Within r2SCAN+rVV10, Li2SbBr6 [Pnnm, orthorhombic] is found to have a Sb 5s projected DOS at the Fermi level (states/eV per Sb atom) of 0.40, a Sb 5p projected DOS at the Fermi level (states/eV per Sb atom) of 0.002 and a Br 4p projected DOS at the Fermi level (states/eV per Br atom) of 0.22.

Experiment gives C40H24S2 (P-1) an optical gap of 1.81 eV (film, UV-vis absorption onset). C40H24S2 [P-1, triclinic] was studied in r2SCAN+rVV10, where its theoretical band gap equals 0.91 eV.

Within DFT-HSE06, CsCu2MoBr8 [C2/m, monoclinic] is found to have a theoretical minimum direct band gap of 0.67 eV.

Within DFT-HSE06, LiZnBO3 [P-1, triclinic] is found to have a theoretical band gap of 5.55 eV.

Within r2SCAN shifted to the HSE06 gap, AgAsF6 [P-31c, trigonal] is found to have an index of refraction at 589 nm for light polarized perpendicular to the c-axis of 1.49 and a c-axis refractive index at 589 nm of 1.50.

Within r2SCAN+rVV10 shifted to the HSE06 gap, C24H30CdN4O10S2 [C2, monoclinic] is found to have a static refractive index n(0) of 1.70, an ion-clamped dielectric constant of 2.89, an index of refraction at 589 nm of 1.73, a zero-frequency electronic birefringence Δn(0) of 0.166, an optical birefringence at 589 nm of 0.188 and an Abbe value of 32.

Within r2SCAN+U, NiNb2O6 [C2/m, monoclinic] is found to have a ΔE_hull of 65 meV atom⁻¹ and a mass per unit volume of 5.55 g cm⁻³.

Within DFT-r2SCAN, Sc4NiPd2Ag [R-3m, rhombohedral] is found to have a B0 of 110 GPa.

Within DFT-r2SCAN, Ca4RhO6 [R-3c] is found to have a K/μ of 2.30, a vl of 6.66 km s⁻¹, a shear wave velocity of 3.49 km s⁻¹, an average speed of sound of 3.91 km s⁻¹, a Debye temperature of 500 K and a minimum lattice thermal conductivity of 1.4 W/(m·K).

Within DFT-r2SCAN, Sc2MgRh3 [P4/mmm, tetragonal] is found to have a real part of the relative permittivity at 633 nm of -6.5 and an imaginary part of the dielectric function at 633 nm of 13.

Within DFT-r2SCAN, Mg2Ga3CrS8 [R-3m] is found to have a K/μ of 2.43, a vl of 6.11 km s⁻¹, a shear wave velocity of 3.15 km s⁻¹, an average speed of sound of 3.52 km s⁻¹, a Debye temperature of 391 K and a minimum lattice thermal conductivity of 0.96 W/(m·K).

La2Pd12As7 [P-3] was studied in DFT-r2SCAN, where its per-atom electron population of the occupied La(5d) states equals 2.2, its EF-referenced center of mass of the occupied La 5d partial DOS equals -2.88 eV, its per-atom electron population of the occupied La(4f) states equals 0.2, its EF-referenced center of mass of the occupied La 4f partial DOS equals -2.17 eV, its per-atom electron population of the occupied Pd(4d) states equals 9.2 and its EF-referenced center of mass of the occupied Pd 4d partial DOS equals -3.32 eV.